SevenNet-l3i5 (machine-learned potential) predicts that CoMo3 in No. 71 (remark: not the ground state) has an average volume per atom of 15 Å^3/atom.
DFT (PBEsol) predicts that Ag2SnPbI6 in No. 83 has an average volume per atom of 40 Å^3/atom.
DFT (PBE) predicts that DyHoFeSn2 in No. 12 has an average volume per atom of 24 Å^3/atom.
DFT (LDA) gives PbSnPAs in R3m an average volume per atom of 31 Å^3/atom.
DFT (PBEsol) predicts that SnSi3 in R3m has an average volume per atom of 23 Å^3/atom.
PET-OMat-S (machine-learned potential) gives TiCrC2 in No. 166 (uniaxial [0001] strain of -1.2%) an average volume per atom of 9 Å^3/atom.
MACE-MPA-0 (machine-learned potential) predicts that Mn2PtNi9 in P4/mmm has an average volume per atom of 12 Å^3/atom.
MACE-MPA-0+D3(BJ) (machine-learned potential) predicts that Ta2O5 in No. 65 (+1.6% equibiaxial strain in (001)) has an average volume per atom of 14 Å^3/atom. Measurements on unstrained Ta2O5 (Pmmm) find a volume of 12.73 Å³/atom (diffraction).